Simulation summary

Cu3 S1 Se2 (Cmcm) / MACE-MPA-0 (machine-learned potential) / ΔH_f -0.2 eV per atom
CoCu (R-3m) / optB88-vdW (remark: doubtful: it includes the strain energy of another functional's geometry) / ΔH_f 0.1 eV per atom
Heusler Ni2MnSn (Fm-3m) / PBEsol / ΔH_f -0.2 eV per atom; vs observed: formation enthalpy -118.8 kJ/mol (298 K, direct reaction calorimetry)
Na2ZnTe2 (P21/c) / SevenNet-l3i5 (machine-learned potential) / ΔH_f -0.8 eV per atom
Al2 C2 La3 Mn3 (P-4m2) / MACE-MPA-0 (machine-learned potential) (remark: doubtful: it relaxed to a cell whose proportions differ from the given one's by over 8%) / ΔH_f 0.1 eV per atom
HfNiPb (F-43m) / PBEsol / ΔH_f -0.4 eV per atom
ordered AuGaS1.5Se0.5 (Pm) / PBE / ΔH_f -0.2 eV per atom
ordered Cu2Sn0.5Si0.5O4 (P2/m) / MACE-MPA-0 (machine-learned potential) / ΔH_f -1.2 eV per atom
ordered Mg0.5Cd0.5In2O4 (F-43m) / SevenNet-l3i5 (machine-learned potential) / ΔH_f -1.7 eV per atom
RuSi (ruthenium monosilicide) (F-43m) / PBEsol / ΔH_f 0.4 eV per atom; vs observed: RuSi (phase not stated): formation enthalpy -84.5 kJ/mol (298 K)
Eu3 Ga3 Ho5 Mn1 (P63mc) / PBE+U / ΔH_f -0.2 eV per atom
Lu4Co3Al16 (P4/mmm) / PBE / ΔH_f -0.5 eV per atom